DFT results

CaO₇Sr₂Zr₂ (space group I4mm, No. 107) by SevenNet-0 (machine-learned potential) -> volume 15.2 Å³/atom
Hf3VO8 (space group Pmmm) by GGA-PBEsol -> density 9.782 g/cm³, mean distance to the nearest neighbour 2.113 Å, lattice constant a 3.504 Å, lattice constant b 4.945 Å, lattice constant c 7.000 Å, mean distance from the V site to its 8 nearest neighbours 2.092 Å
Ca₂NbO₆Sc (space group P4/mmm, No. 123) by LDA (remark: doubtful: it includes the strain energy of another functional's geometry) -> formation energy -3.35 eV/atom
WIrO4 (space group Cmmm), -0.8% uniaxial strain along [010] by PET-OMat-S (machine-learned potential) (remark: doubtful: it relaxed to a cell whose proportions differ from the given one's by over 8%) -> energy relative to the unstrained cell 0.971 meV/atom, uniaxial stress, positive in tension -3.224 GPa
MgZnO2 (space group Ama2) by GGA-PBE -> formation energy -2.03 eV/atom
Hf₂N₄TiZr (space group Cmmm, No. 65) by GGA-PBE -> formation energy -1.90 eV/atom
Cd5Zn3Te8 (space group Cm) by GGA-PBE -> electron effective mass 0.06 m_e
MgCu2O3 (space group P4mm), at 3 GPa by rev-vdW-DF2 -> volume 11.2 Å³/atom [lab value: MgCu2O3 (Pmmn) at ambient pressure: volume 9.94 Å³/atom (diffraction)]
Cd4SeSTe2 (space group Pm), +2.4% biaxial strain in the (001) plane by r²SCAN -> energy relative to the unstrained cell 6.848 meV/atom, mean in-plane stress, positive in tension 1.589 GPa
PtCoNi2Si4 (space group Pm) by GGA-PBEsol -> density 8.039 g/cm³, mean distance to the nearest neighbour 2.288 Å, lattice constant a 5.194 Å, lattice constant b 3.364 Å, lattice constant c 5.720 Å, β of the conventional cell 90.33 °
Cs2Ge2Cl3Br3 (space group P-4m2), at 2 GPa by GGA-PBE -> lattice constant a 5.367 Å, lattice constant c 10.70 Å, density 4.079 g/cm³, mean distance to the nearest neighbour 2.881 Å, shortest distance from Cs to its first shell of neighbours 3.735 Å, longest distance from Cs to its first shell of neighbours 3.844 Å
SeSnTe (space group P3m1, No. 156) by SCAN (remark: doubtful: it includes the strain energy of another functional's geometry) -> formation energy -0.11 eV/atom
AlInN₃Y (space group P3m1, No. 156) by GGA-PBEsol -> elastic constant C13 98.18 GPa, elastic constant C33 381.2 GPa, elastic constant C44 91.42 GPa, Poisson's ratio (Hill average) 0.289, longitudinal speed of sound in a polycrystal 7.013 km/s, transverse speed of sound in a polycrystal 3.822 km/s
Li₄MnO₄ (space group Cmcm, No. 63) by PBE+U -> volume 9.9 Å³/atom
Cl₂Cu₂Se (space group Pmmm, No. 47) by rev-vdW-DF2 -> density 3.968 g/cm³, mean distance to the nearest neighbour 2.253 Å, lattice constant a 3.499 Å, lattice constant b 3.612 Å, lattice constant c 9.169 Å, mean distance from the Cl site to its 2 nearest neighbours 2.213 Å
nickel (Ni) by GGA-PBE -> magnetic moment 0.62 μB/atom [lab value: saturation moment per atom 0.6 μB (fcc)]
MoSSe, two-dimensional crystal by r²SCAN -> lattice constant a 3.250 Å, lattice constant b 5.625 Å, mean distance to the nearest neighbour 2.445 Å, height between the outermost atoms 3.345 Å, shortest distance from Se to its first shell of neighbours 2.527 Å, longest distance from Se to its first shell of neighbours 2.535 Å
tungsten(IV) oxide (WO₂) (space group P2₁/c, No. 14), fixed HfO₂ cell by GGA-PBE -> density of states within about 0.4 eV of the Fermi level 0.794 states/eV per atom
B₄CaLi₈O₁₂Sr (space group P2/m, No. 10), applied [001]–[010] shear of +4.5% by HSE06@PBE (remark: doubtful: the step to a band edge, which was taken from another method's bands, may not hold here) -> calculated band gap 6.25 eV
RuCo3 (space group Pm-3m) by MACE-MPA-0 (machine-learned potential) (remark: without LO-TO splitting) -> highest zone-center phonon 185 cm-1
WReO6, sheet, +4.8% biaxial strain in its plane by LDA (remark: doubtful) -> work function 6.17 eV
CGe₂Si₃ (space group Cm, No. 8), (010) plane strained biaxially by +2%, remaining dimensions unchanged by WC -> density of states within about 0.4 eV of the Fermi level 0.147 states/eV per atom
Ge₂IrPt₃Si₂ (space group Pm, No. 6), +3% equibiaxial strain in (010) by PET-MAD-S 1.6 (machine-learned potential) -> energy relative to the unstrained cell 17.46 meV/atom, mean in-plane stress, positive in tension 5.739 GPa
beta-trisilicon tetranitride (space group P6₃/m, No. 176), +2.25% [0001] uniaxial strain by GGA-PBE -> mean transverse strain -0.405 %
AlLaTe₃ (space group P3m1, No. 156) by MACE-MPA-0+D3(BJ) (machine-learned potential) -> elastic constant C44 12.58 GPa, Poisson's ratio (Hill average) 0.284
hexagonal tungsten silicide (space group P6₄22, No. 181) by GGA-PBE -> volume 13.6 Å³/atom [lab value: WSi2 (I4/mmm): volume 13.48 Å³/atom (diffraction)]
Cs2InSbBr6 (space group Fm-3m) by GGA-PBE -> volume 41.5 Å³/atom
Br₃Ge₂I₃Tl₂ (space group Cm, No. 8) by LAK -> electron effective mass 0.10 m_e
ordered Sc₀.₅In₀.₅N (space group C2/c, No. 15) by PET-MAD-S 1.6 (machine-learned potential) -> shear modulus (Hill average) 118.4 GPa, Young's modulus (Hill average) 294.9 GPa, highest zone-centre vibration of the computed cell 611.7 cm⁻¹, energy relative to the C2/m order -0.556 meV/atom
Ca2TiNbO6 (space group P4/mmm) by SevenNet-l3i5 (machine-learned potential) -> lowest optical phonon at the zone centre (negative if imaginary) -92.90 cm⁻¹
Al₂Rh (space group P4/mmm, No. 123) by r²SCAN -> density of states within about 0.2 eV of the Fermi level 0.383 states/eV per atom, mean Fermi velocity 7.625 10⁵ m/s
scandium(III) nitride (ScN) (space group P6₃/mmc, No. 194), initial space group P3̄m1 by GGA-PBEsol -> density of states within about 0.2 eV of the Fermi level 0.091 states/eV per atom, energy relative to the rocksalt structure 253.9 meV/atom